r2SCAN meta-GGA predicts that Co2MnPd in P4mm, tetragonal (remark: doubtful: it relaxed to a cell whose proportions differ from the given one's by over 8%; without LO-TO splitting) has a highest phonon wavenumber at q = 0 (without LO–TO splitting) of 255 cm-1.
OFR2 gives AsCu3S4 in P-43m, cubic (under uniaxial strain of -1% in the [110] direction) an average volume per atom of 18.0 Å3/atom. When unstrained AsCu3S4 (Pmn21) is measured, the volume is 18.37 Å³/atom (diffraction).
DFT-LDA predicts that Ge2Ru in C2/m, monoclinic has an average DOS within approximately ±0.2 eV of the Fermi level of 0.240 states/eV per atom.
MACE-MPA-0 (machine-learned potential) predicts that F6FeRb in R-3m, rhombohedral (remark: doubtful: it relaxed to a cell whose proportions differ from the given one's by over 8%; without LO-TO splitting) has a highest phonon wavenumber at q = 0 (without LO–TO splitting) of 512 cm-1.
DFT (PBEsol) gives rock-salt tantalum(IV) carbide (under uniaxial strain of +4.5% in the [110] direction) (remark: doubtful) a strain-induced change in total energy of 30.75 meV atom⁻¹.
r2SCAN meta-GGA predicts that BiHgSbSn in I212121, orthorhombic has a theoretical density of 7.371 g/cm3, a mean nearest-neighbour distance of 2.849 Å, an a of 6.584 Å, a cell parameter along the b axis of 6.713 Å, a c-axis lattice parameter of 13.25 Å and a mean Sb-site bond distance (CN = 4) of 2.834 Å.
r2SCAN meta-GGA gives WMoO6 in R3m a calculated Eg (direct) of 2.384 eV.
HSE06 hybrid DFT predicts that BrS4Sb2Sc in C2/m, monoclinic has a frequency of the lowest Γ-point optical mode (negative values denote imaginary frequencies) of 39.29 cm-1.